First-principles data

formula & symmetry & system & experiment & theory & result \\
\hline
Al$_{2}$B & R$\bar{3}$m & - & - & OFR2 & calculated energy gap 0.00 eV \\
A-gadolinium sesquioxide & - & -2.4% equibiaxial strain in (10$\bar{1}$0) & unstrained Gd2O3 (Ia-3): volume = 15.70 Å³/atom (diffraction) & HISS & volume per atom 13.9 Å³/atom \\
NaTaN2 & I-42d & - & - & r2SCAN & direction-averaged hole mass m$_{h}$ (harmonic mean) 1.448 m0 \\
Pd$_{2}$Ta$_{3}$ & I4/mmm & - & - & r²SCAN+SOC & volume per atom 16.7 Å³/atom \\